Computed values

formula	space group	case	theory	remark	calculated band-gap energy [eV]	observed
SrLi2GeS4	No. 121	(1 0 0) surface, 13.0 Å thick film	DFT-HSE06	-	3.42	bulk SrLi2GeS4 (I-42m): band gap = 3.75 eV (powder, optical absorption edge)
Ni2ScLaSi2	No. 164	-	DFT-PBEsol	-	0.00	-
Pb5CdS6	P-3m1	(10-10) surface, 3.6 Å film	HISS+SOC	-	1.59	-
GaPdSc	-	slab cut parallel to the (001) plane, thickness ~8 Å, In replacing the outermost Ga atoms	optPBE-vdW	-	0.00	-
AgFrF5	No. 12	(1 0 0) surface, 13.3 Å thick film	DFT-HSE06	-	0.00	-
BaGeAs2	No. 122	-	DFT-r2SCAN	-	0.36	-
Y3InS	Cmcm	(100) surface, 3.9 Å film	DFT-HSE06	-	0.00	-
Mg3SeTe2	No. 9	-	HSEsol	-	3.02	-
B2 IrSc	-	-	HISS	-	0.00	-
CsCl-type AlOs	-	(1 1 0) surface, 8.5 Å thick film	HSEsol	-	0.00	bulk AlOs (Pm-3m): band gap = 0 eV (a metal, no gap)
fluorite-type neptunium dihydride	-	(1 1 1) surface, 14.8 Å thick film	rVV10	not the ground state	0.00	-
ordered CdS0.2Te0.8	No. 119	(1 0 0) surface, 4.5 Å thick film	DFT-HSE06	-	2.41	-
lead titanium oxide	No. 12	-	DFT-HSE06	-	3.66	-
D024 Pt3Zr	-	(0001) surface, 16.2 Å thick film	r2SCAN+D3(BJ)+SOC	-	0.00	-
TiZrSi	No. 129	-	DFT-r2SCAN	-	0.00	-
AlCrSe3	No. 36	-	DFT-r2SCAN	-	0.85	-